Calculated properties

Formula & Space group & Case & Method & Calculated E$_{gap}$ [eV] & observed \\
\hline
LiMg$_2$AlSe$_4$ & I$\bar{4}$ & - & HSEsol & 3.62 & - \\
Pb$_2$AuBr$_3$F$_2$ & Cmcm & - & HSE06 & 2.12 & - \\
Y$_3$Bi$_5$Se$_{12}$ & Cm & - & HSE06 & 1.59 & - \\
SrHfF$_4$ & I4/mcm & - & r2SCAN & 0.00 & - \\
LiMnO$_2$ & C2/c & - & r2SCAN & 1.20 & - \\
CaNiF$_6$ & R$\bar{3}$ & - & r2SCAN+U & 2.71 & - \\
KTaF6 & Fm-3m & - & DD-r2SCANH with spin-orbit coupling & 13.81 & - \\
K$_4$MnTe$_2$Cl$_2$ & P4$_2$/mmc & - & r2SCAN+rVV10 & 2.60 & - \\
Na$_2$B$_3$O & Cmmm & - & HSE06 & 0.47 & - \\
LuCuMo$_2$O$_8$ & P$\bar{1}$ & - & HSE06 & 1.69 & - \\
ZnCrF5 & C2/c & - & HSE06 & 5.31 & - \\
Co$_4$RhH & I4/m & - & r2SCAN & 0.00 & - \\
Sr$_2$NiTaO$_6$ & I4/m & - & r2SCAN & 0.00 & - \\
double perovskite Sr$_2$InSbO$_6$ & - & - & r2SCAN & 2.64 & band gap = 4.2 eV (powder, diffuse reflectance) \\
NaTl2CoCl6 & Fm-3m & no spin & r2SCAN+rVV10 & 1.54 & - \\
PtHg$_4$Cl$_2$ & I4/mcm & - & HSE06 & 0.00 & - \\
LiMgF$_3$ & R3c & - & r2SCAN0 & 11.62 & - \\
CsMnSb2 & I4/mmm & - & PBE & 0.00 & - \\
BaMnO$_2$ & I$\bar{4}$2d & - & HSE06 & 2.98 & - \\
Nb2P5 & C2/m & - & r2SCAN & 0.00 & Nb2P5 (Pnma): band gap = 0 eV (a metal, no gap) \\
PdIBr & Pc & - & HSE06 & 1.08 & - \\
Mg$_3$Ti$_2$O$_7$ & P$\bar{1}$ & - & HSEsol & 4.88 & - \\
WTeSe & Cm & - & HSE06 & 1.42 & - \\
SrPd$_2$Tl$_2$ & I4/mmm & - & r2SCAN & 0.00 & - \\